According to r2SCAN + spin-orbit coupling, trigonal As$_{2}$O$_{6}$Sr in P-31m has a r2SCAN band gap with spin-orbit coupling of 4.40 eV. At the r2SCAN + spin-orbit coupling level, triclinic BrCl$_{2}$I in P-1 shows a r2SCAN band gap with spin-orbit coupling of 1.58 eV. At the r2SCAN + spin-orbit coupling level, monoclinic Mg1 P1 S2 Se1 in C2/m, #12 shows a r2SCAN band gap with spin-orbit coupling of 2.81 eV. According to r2SCAN + spin-orbit coupling, Ba2Ta2O7 in Cmcm has a r2SCAN band gap with spin-orbit coupling of 3.38 eV. According to r2SCAN + spin-orbit coupling, Cu2InGaTe4 in I-42m has a r2SCAN band gap with spin-orbit coupling of 0.13 eV. In experiments on Cu2InGaTe4 (alloy, I-42d), the band gap is 1.27 eV (film, optical absorption). According to r2SCAN + spin-orbit coupling, monoclinic As$_{2}$Be in P2$_{1}$/c has a r2SCAN band gap with spin-orbit coupling of 1.00 eV. According to r2SCAN + spin-orbit coupling, orthorhombic Ge$_{2}$P$_{3}$RbSi in Pmc2$_{1}$ has a r2SCAN band gap with spin-orbit coupling of 1.10 eV. According to r2SCAN + spin-orbit coupling, monoclinic C$_{8}$H$_{13}$N$_{2}$O$_{5}$P in Pc has a r2SCAN band gap with spin-orbit coupling of 3.49 eV. At the r2SCAN + spin-orbit coupling level, tetragonal CuIn$_{2}$LiTe$_{4}$ in I-4 shows a r2SCAN band gap with spin-orbit coupling of 0.88 eV. According to r2SCAN + spin-orbit coupling, triclinic C$_{22}$H$_{12}$F$_{8}$N$_{6}$NiO$_{2}$ in P-1 has a r2SCAN band gap with spin-orbit coupling of 1.59 eV. At the r2SCAN + spin-orbit coupling level, C12H14AgN3O3S in Pc shows a r2SCAN band gap with spin-orbit coupling of 1.85 eV. According to r2SCAN + spin-orbit coupling, monoclinic Cd$_{2}$O$_{8}$Ti$_{3}$ in C2/m has a r2SCAN band gap with spin-orbit coupling of 2.95 eV. According to r2SCAN + spin-orbit coupling, triclinic HO$_{4}$ScSe in P-1 has a r2SCAN band gap with spin-orbit coupling of 4.52 eV. At the r2SCAN + spin-orbit coupling level, tetragonal Cl$_{5}$CsSn$_{2}$ in I4/mcm shows a r2SCAN band gap with spin-orbit coupling of 3.23 eV. According to r2SCAN + spin-orbit coupling, orthorhombic ClCs$_{2}$I$_{3}$Pb in Immm has a r2SCAN band gap with spin-orbit coupling of 1.48 eV. According to r2SCAN + spin-orbit coupling, tetragonal Br$_{2}$F$_{11}$Rb in I4/mcm has a r2SCAN band gap with spin-orbit coupling of 3.50 eV. At the r2SCAN + spin-orbit coupling level, double perovskite Cl$_{6}$Cs$_{2}$InNa shows a r2SCAN band gap with spin-orbit coupling of 3.77 eV. Measurements on it find an optical gap of 4.9 eV (powder, UV-vis absorption). According to r2SCAN + spin-orbit coupling, trigonal At$_{2}$Ge in P-3m1 has a r2SCAN band gap with spin-orbit coupling of 0.90 eV. At the r2SCAN + spin-orbit coupling level, C3H16N2O8P2 in C2/c shows a r2SCAN band gap with spin-orbit coupling of 6.45 eV. At the r2SCAN + spin-orbit coupling level, triclinic C$_{21}$H$_{14}$O$_{5}$ in P-1 shows a r2SCAN band gap with spin-orbit coupling of 2.40 eV. At the r2SCAN + spin-orbit coupling level, monoclinic C$_{2}$H$_{6}$P$_{2}$S$_{6}$ in P2$_{1}$/c shows a r2SCAN band gap with spin-orbit coupling of 2.30 eV. According to r2SCAN + spin-orbit coupling, tetragonal BC$_{4}$KN$_{4}$ in I4$_{1}$/a has a r2SCAN band gap with spin-orbit coupling of 6.69 eV. According to r2SCAN + spin-orbit coupling, monoclinic BaCdF$_{7}$Ga in C2/c has a r2SCAN band gap with spin-orbit coupling of 5.45 eV. According to r2SCAN + spin-orbit coupling, monoclinic K$_{2}$Li$_{2}$S$_{4}$Zr in C2/m has a r2SCAN band gap with spin-orbit coupling of 1.64 eV. At the r2SCAN + spin-orbit coupling level, monoclinic C$_{4}$H$_{10}$N$_{2}$S in P2$_{1}$/c shows a r2SCAN band gap with spin-orbit coupling of 4.15 eV. At the r2SCAN + spin-orbit coupling level, Hg3AsS4Cl in P63mc shows a r2SCAN band gap with spin-orbit coupling of 1.76 eV. Experiment gives Hg3AsS4Cl (P63mc) an optical gap of 2.41 eV (taken as an indirect gap, at room temperature, from a Tauc plot of absorption, on a single crystal). At the r2SCAN + spin-orbit coupling level, monoclinic HfO$_{6}$Rb$_{2}$Sb$_{2}$ in C2/m shows a r2SCAN band gap with spin-orbit coupling of 3.39 eV. According to r2SCAN + spin-orbit coupling, monoclinic H$_{9}$NO$_{13}$Y$_{4}$ in P2$_{1}$ has a r2SCAN band gap with spin-orbit coupling of 3.95 eV. At the r2SCAN + spin-orbit coupling level, triclinic N$_{2}$O$_{2}$S$_{4}$ in P-1 shows a r2SCAN band gap with spin-orbit coupling of 2.11 eV. At the r2SCAN + spin-orbit coupling level, triclinic Cl$_{6}$PdS$_{2}$ in P-1 shows a r2SCAN band gap with spin-orbit coupling of 1.67 eV. According to r2SCAN + spin-orbit coupling, triclinic C$_{18}$H$_{6}$F$_{10}$ in P-1 has a r2SCAN band gap with spin-orbit coupling of 1.80 eV. According to r2SCAN + spin-orbit coupling, beta-BaH$_{2}$O$_{2}$ has a r2SCAN band gap with spin-orbit coupling of 5.31 eV.